Benchmark for Cd(CH4N2S)2(SCN)2 (P-1)

Volume: measured: 13.10 Å³/atom (293 K, diffraction) | calculated: r²SCAN+rVV10 12.57 Å³/atom